Calculated properties

Formula & Space group & Case & Functional & Remark & Result & experimental value \\
\hline
PbZnSe2 & R-3m & - & MACE-MPA-0 (machine-learned potential) & - & compression modulus 57 GPa & - \\
ordered Si0.5Ge0.5 & I-4m2 & +3% axial strain along [110] at fixed cross-section & GFN1-xTB (tight binding) & without LO-TO splitting & ω_max(Γ) 408 cm-1 & Si0.5Ge0.5 (diamond-type random alloy, Fd-3m): highest zone-centre phonon 490 cm⁻¹ (film, 300 K, Raman scattering) \\
NaLaHf2O6 & P4/mmm & - & PBEsol & - & mean atomic volume 13.5 Å3/atom & - \\
CdI2-type MgCl2 & - & - & PBE+rVV10L & - & calculated Eg 5.44 eV & MgCl2 (R-3m): band gap 9.2 eV \\
LiCuInS3 & Imm2 & at 4.5 GPa & PBE & - & mean atomic volume 17.9 Å3/atom & - \\
NiFe2 & Fm-3m & - & r2SCAN & - & mean atomic volume 13.7 Å3/atom & - \\
SrTiO3 & Amm2 & - & PET-OMat-S (machine-learned potential) & - & mean atomic volume 12.4 Å3/atom & SrTiO3 (Pm-3m): volume 11.91 Å³/atom (diffraction) \\
ordered CuMnAs0.5Sb0.5 & P21/m & - & PBE & - & ΔHf 0.07 eV atom⁻¹ & - \\